DFT results

PtPdSnSi [Pmc2₁], -1.5% biaxial strain in (010), no Poisson relaxation by PBEsol => mean nearest-neighbor separation 2.448 Å, shortest bond length from Pt to its first coordination sphere 2.468 Å, longest center-to-vertex distance in the Pt coordination polyhedron 2.925 Å
Nb₃ReS₄Se₄ [P3m1], biaxially strained by -1% in the (0001) plane by r2SCAN+D3(BJ) => average volume per atom 19.9 Å3/atom
In₄GaAlN₆ [P3m1] by LDA => average electron effective mass 0.07 m_e
scheelite-type YVO₄ by PBEsol => low-frequency dielectric constant 16.4 [expt.: YVO4 (I41/amd): static permittivity 11.03 (polycrystal, microwave TE01δ resonator)]
NaBiO₂ [C2/c] by PET-OMAD-S (machine-learned potential) => average volume per atom 15.3 Å3/atom [expt.: volume 15.60 Å³/atom (diffraction)]
Zn2SSe [P3m1], -3.6% biaxial strain in the (0001) plane by HSE06@PBE => computed E_g^dir 2.343 eV
AuScZn₂ [Fm3̄m] by PBEsol => computed band gap 0.00 eV
SbVS4 [P3m1] by LDA => magnetic moment 0.17 Bohr magnetons per atom